RPBE gives MgB<sub>4</sub> (space group Pnma) a cell volume per atom of 9 Å³/atom. Measurements on it find a volume of 9.04 Å³/atom (diffraction).
optB88-vdW predicts that Nb<sub>3</sub>CuO<sub>8</sub> (space group P2<sub>1</sub>/c) has a cell volume per atom of 12 Å³/atom. When it is measured, the volume is 11.67 Å³/atom (diffraction).
HSE06 predicts that Au<sub>2</sub>Ti (space group I4/mmm) has a spin magnetic moment μ<sub>S</sub> on the titanium atom of 1.04 Bohr magnetons.
optB86b-vdW gives OsO<sub>2</sub> (space group P4<sub>2</sub>/mnm) a net magnetization of 0.0 μ_B/atom.
B3LYP predicts that hexagonal close-packed Mg has a cell volume per atom of 23 Å³/atom. As measured, Mg (P63/mmc) has a volume of 23.79 Å³/atom (diffraction).
r2SCANh predicts that NbIr (space group P4/mmm) has a lattice parameter a of 2.852 Å and a lattice parameter c of 3.865 Å. Measurements on NbIr (P4/mmm) find a = 2.848, c = 3.863 Å (diffraction).
r2SCAN+rVV10, corrected for spin-orbit coupling predicts that TaCl<sub>3</sub> (space group C2/m) has a ΔE<sub>f</sub> of -1.5 eV atom⁻¹. When TaCl3 (phase not stated) is measured, the formation enthalpy is -130.5 kcal/mol (298 K).
PBE0 predicts that BiAgCs<sub>2</sub>Br<sub>6</sub> (space group Fm-3m) (on the r2SCAN+rVV10 structure) has a computed minimum direct energy gap of 3.85 eV. Measurements on BiAgCs2Br6 (Fm-3m) find a smallest direct gap of 2.5 eV (film, optical absorption).
PBE gives Ag2MoO4 (space group Fd-3m) a static k value of 13. Measurements on it find a static permittivity of 8.08 (ceramic, microwave, sintered at 450 C).
PBE+U gives W<sub>2</sub>Na<sub>2</sub>O<sub>7</sub> (space group Cmce) a static k value of 9. Measurements on it find a static permittivity of 8.1 (ceramic, microwave frequency).
HSE06+D3 predicts that Mn<sub>2</sub>BaAs<sub>2</sub> (space group I4/mmm) (remark: in its own antiferromagnetic order) has a net magnetization of 0.0 μ_B/atom.
LDA gives rock-salt KBr (space group Fm-3m) an incompressibility of 20 GPa. Experimentally, it has a bulk modulus of 14.8 GPa (NaCl structure, 298 K, adiabatic).